According to DFT-r2SCAN, Ca12Al14O33 in No. 1 has a total magnetic moment per atom of 0.00 μB per atom.

According to DFT-r2SCAN, perovskite LaRhO3(111) (remark: may be polar) has a surface formation energy of 1.71 J/m2.

At the DFT-r2SCAN level, Cu6As(12-30) in No. 176 shows an E_vac − E_F of 4.69 eV.

At the r2SCAN+rVV10 level, GdAg12Cd5InSn5Te12Se12 in No. 5 shows a mean atomic volume of 29.9 A^3/atom.

According to DFT-r2SCAN, ordered CaHf0.5Zr0.5O3 in No. 146 has a mean atomic volume of 13.6 A^3/atom.

According to DFT-r2SCAN, ZnAlCrSe4 in No. 74 has a calculated electronic band gap of 1.29 eV.

According to DFT-r2SCAN, Zr6ON6 in No. 160 has a mean atomic volume of 12.1 A^3/atom.

At the r2SCAN+rVV10 level, ordered Mg0.2Cd0.8O in No. 166 shows a formation energy from the elements of -1.62 eV/atom.

At the DFT-HSE06 level, CaPbMgI6 in No. 149 shows a calculated smallest valence-to-conduction band separation at the same k-point of 3.94 eV.

According to DFT-r2SCAN, ScCuAl2 in No. 123 has a mean atomic volume of 16.0 A^3/atom.

At the DFT-r2SCAN level, BaGd7Sc8O15F(010) in No. 8 shows an ionization energy of 2.34 eV.

According to DFT-r2SCAN, Mn3FeCo4Sb2 in No. 166 has a maximum local magnetic moment of 3.48 μ_B, a saturation magnetisation μ_0M_s of 1.35 T, a spin polarization ratio at the Fermi energy (absolute value) of 100 % and an energy of the lowest non-ferromagnetic order relative to the ferromagnetic state of 43 meV per magnetic atom.

At the DFT-r2SCAN level, monoclinic Dy2O3 in No. 12 (remark: 4f levels left out) shows a calculated electronic band gap of 4.56 eV. In the lab, Dy2O3 (Ia-3) shows a band gap of 4.9 eV.

According to r2SCAN+rVV10, TlSe-type TlInS2 has a shear elastic modulus of 16 GPa and a Young's modulus of 43 GPa.

At the r2SCAN+rVV10 level, As4O6 in No. 63 shows a total magnetic moment per atom of 0.00 μB per atom.

At the DFT-r2SCAN level, ZnBeS2 in No. 216 shows a shear elastic modulus of 46 GPa and a Young's modulus of 118 GPa.

According to r2SCAN+U, CaFe2Sb2(PO4)6 in No. 148 has a B_0 of 73 GPa.

At the DFT-r2SCAN level, SrSi8As3 in No. 12 shows a formation energy from the elements of -0.18 eV/atom.

At the evGW0 level, ordered Ga0.25Al0.75P in No. 156 shows a calculated electronic band gap of 2.78 eV.

At the DFT-HSE06 level, Al17O21N3 in P1 shows a calculated electronic band gap of 5.87 eV.

According to r2SCAN+U, Ca2Mn2O5 in Pbam has a D_calc of 4.35 g/cm^3 and a decomposition energy (negative if stable) of 33 meV/atom.

At the DFT-r2SCAN level, Pt4Be in No. 87 shows a D_calc of 18.91 g/cm^3, a decomposition energy (negative if stable) of 76 meV/atom, an E_coh per atom of 5.56 eV/atom and a total DOS at the Fermi energy of 0.95 per eV per atom.

According to r2SCAN+rVV10, ordered BeTe0.75Se0.25 in No. 121 has a shear elastic modulus of 46 GPa and a Young's modulus of 112 GPa.

At the DFT-r2SCAN level, Ti6CN3 in No. 11 shows a calculated electronic band gap of 0.00 eV.

According to DFT-r2SCAN, Y3Bi5O12 in No. 217 has a mean atomic volume of 16.6 A^3/atom.

At the r2SCAN+rVV10 level, Y4TaN5 in No. 79 shows a mean atomic volume of 13.6 A^3/atom.

According to r2SCAN+rVV10, CuCdBeAlTe4(101) in No. 82 has a surface formation energy of 0.56 J/m2.

At the DFT-PBEsol level, Ta in No. 10 shows a mean atomic volume of 17.7 A^3/atom. Experiment gives Ta (P-421m) a volume of 18.34 Å³/atom (diffraction).

According to DFT-HSE06, B6PoO12 in No. 148 has a calculated smallest valence-to-conduction band separation at the same k-point of 3.57 eV and a calculated fundamental gap including spin–orbit effects of 3.62 eV.

At the DFT-r2SCAN level, AgAu2ScGa2O6 in No. 12 shows a total magnetic moment per atom of 0.00 μB per atom.

At the r2SCAN+rVV10, against HSE06's band edges level, Sn incorporated on the Sb sublattice in ordered K0.5Na0.5SbS2 in No. 5 shows an acceptor ionisation energy (E_A − E_V) of 0.62 eV and a depth of the defect's deepest level from the nearer band edge of 0.62 eV.

At the DFT-r2SCAN level, Ta4Fe2Al(30-31) in No. 191 shows a surface formation energy of 2.73 J/m2.